First-principles data

According to MACE-MPA-0 (machine-learned potential), TiAlCl6 [R-3] has a Hill-averaged shear modulus G_H of 25.25 GPa, a modulus of elasticity (Hill average) of 58.93 GPa, a c11 of 53.88 GPa, a c12 of 3.67 GPa, a c13 of 21.34 GPa and a c33 of 78.83 GPa.
At the HSE level, a Se atom occupying a Te lattice site (Se_Te) (next to 1 Cd and 3 Mg) in Mg₃Cd₃S₄Te₂ [P3m1, No. 156] (1-in-8 replacement) shows a calculated largest energy gap near the Fermi level of 0.875 eV and a calculated electronic gap between occupied and empty levels of 0.875 eV.
At the HSE level, LiCu₃ [R3̄m, No. 166] shows a volume of 12.2 Å^3/atom.
According to r²SCAN, neutral interstitial Pd (Pdᵢ) in SrPd₄Si₂ [P4₂/mnm, No. 136] (28-site supercell) has a displacement d_max of the most displaced host atom of 0.542 Å.
According to GGA-PBEsol, an Au atom occupying a Mn lattice site (Au_Mn) in Na₂PbMnCl₆ [R3, No. 146] (1-in-4 replacement) (remark: doubtful: the moment doesn't fit the electron count, so bands are partly filled on this k-mesh) has a calculated largest energy gap near the Fermi level of 1.663 eV and a calculated electronic gap between occupied and empty levels of 0.000 eV.
According to PET-OMAD-S (machine-learned potential), Sc₅SiSe₄ [I4/m, No. 87] has a Hill-averaged shear modulus G_H of 46.67 GPa, a modulus of elasticity (Hill average) of 117.8 GPa, a c11 of 175.4 GPa, a c12 of 43.57 GPa, a c13 of 23.06 GPa and a c33 of 212.7 GPa.
At the PET-OMAD-S+D3(BJ) (machine-learned potential) level, a 2D sheet of WSTe [Pmma, No. 51] (1L nanosheet) shows a cleavage energy E_cl of 0.93 J m-2.
According to LDA, CeMnFeGe₂ [I4̄m2, No. 119] has a total magnetic moment per atom of 0.46 Bohr magnetons per atom.
At the rev-vdW-DF2 level, SbPTe3 [C2/m] shows a volume of 30.0 Å^3/atom.
According to rVV10, a 2D sheet of sodium tin tribromide [Cmc2₁, No. 36] (1L nanosheet) has an E_vac − E_VBM of 6.58 eV.
At the GGA-PBEsol level, ordered CdSn₀.₅Ge₀.₅As₂(100) surface [I4̄2m, No. 121] (8.8 Å thick film) shows a specific surface energy of 0.65 J m-2.
At the WC level, ordered Hf₀.₂₅Zr₀.₇₅SeH₂ [R3m, No. 160] (remark: doubtful: the gap is so narrow that the bands may be crossed or inverted) shows a calculated electronic band gap of 0.13 eV.
At the rVV10 level, LiTlZnSe₂ [P3m1, No. 156] shows a Hill-averaged shear modulus G_H of 18.21 GPa, a modulus of elasticity (Hill average) of 46.80 GPa, a c11 of 63.59 GPa and a c12 of 24.69 GPa.
At the GGA-PBEsol level, boron monophosphide [P4₂/mnm, No. 136] shows a compression modulus of 155 GPa. Experiment gives BP (F-43m) a bulk modulus of 173 GPa.
According to GGA-PBEsol, Ag substituting for Ni (site 4 of 4) in MnFe2Ni9 [Cmmm] (5.56% Ag) has an electronic density of states near the Fermi level (within about 0.4 eV) of 0.825 states/eV per atom, an electron spin polarization in an energy window around E_F of -38.44 %, a net magnetic moment of the simulation cell (spin only) of 28.25 Bohr magnetons and a maximum site-projected spin moment of 3.304 Bohr magnetons.
At the LDA level, O substituting for C (site 2 of 3) in Ti4W4C5 [R3m] (1 in 10) (remark: doubtful: it includes the strain energy of another functional's geometry) shows a substitution energy E_sub of -2.64 eV.
According to HSE, the (100) surface of CrGeO4 [I41md] (9.3 Å film) has an E_vac − E_VBM of 7.35 eV.
At the GGA-PBEsol level, orthorhombic yttrium nickelate perovskite(001) surface (7.7 Å thick film) shows an E_vac − E_VBM of 5.45 eV.
According to HSE, an As atom occupying a S lattice site (As_S) (2-fold site) in Au₅BiS₄ [P1̄, No. 2] (1-in-12 replacement) has a calculated largest energy gap near the Fermi level of 0.607 eV and a calculated electronic gap between occupied and empty levels of 0.000 eV.
According to GGA-PBEsol, AgCdGaTe₃ [Cm, No. 8] has a volume of 31.4 Å^3/atom.
According to r²SCAN, a neutral missing B atom (v_B) (site 3 of 6) in B₃N₂As [P3m1, No. 156] (48-site supercell) has an electronic density of states near the Fermi level (within about 0.4 eV) of 0.043 states/eV per atom.
At the GGA-PBEsol level, HgMg3Te4 [Pmm2] shows an effective mass of electrons of 0.14 m0.
At the r2SCAN+rVV10 level, a neutral missing Cl atom (v_Cl) in Ba₂NiTe₄O₁₀Cl₂ [P1̄, No. 2] (38-atom supercell, elemental reference states) (remark: doubtful: it includes the strain energy of another functional's geometry) shows an energy of formation of 3.60 eV.
At the SevenNet-0+D3(BJ) (machine-learned potential) level, PbMn₂Br₆ [C2/m, No. 12] shows a volume of 29.6 Å^3/atom.
At the r²SCAN level, manganese gallium oxide(110) surface [C2/m, No. 12] (14.3 Å thick film) (remark: not the ground state) shows a specific surface energy of 1.09 J m-2.
According to r2SCAN+D3(BJ), HfZr₂STe₅ [Cm, No. 8] has a calculated electronic band gap of 0.00 eV.
At the rev-vdW-DF2 level, a Sb atom occupying a Sn lattice site (Sb_Sn) (site 3 of 4) in SnSi₂ [Pm, No. 6] (1-in-8 replacement) shows a calculated electronic gap between occupied and empty levels of 0.000 eV.
At the GGA-PBEsol level, a Ge atom occupying an In lattice site (Ge_In) (site 1 of 3) in Pt₃In₂ [P6₃/mmc, No. 194] (1-in-16 replacement) shows a substitution energy E_sub of 0.31 eV.
According to GGA-PBEsol, Na substituting for Ti in TiO2-II [Pbcn] (1 in 8) has a calculated largest energy gap near the Fermi level of 2.188 eV and a calculated electronic gap between occupied and empty levels of 0.051 eV. Experimentally, TiO2 (Pbcn) has a band gap of 3.18 eV (powder, nanostructure, valence-loss EELS and UV-VIS diffuse reflectance).
At the r2SCAN+D3(BJ) level, Ir substituting for S (site 2 of 3) in TiS3 [P21/m] (1 in 24) shows a lattice constant a of 4.896 Å, a cell parameter along the b axis of 3.397 Å, a c lattice constant of 8.684 Å, a mean dopant–nearest-neighbour distance of 2.230 Å and a volume change per atom of -2.160 %.
According to TASK, a neutral missing Ca atom (v_Ca) in CaLa₂In [P4/mmm, No. 123] (32-site supercell) has an electronic density of states near the Fermi level (within about 0.4 eV) of 0.771 states/eV per atom.
According to LDA, Sr₃SSe₂ [P3̄m1, No. 164] has an effective mass of electrons of 0.38 m0.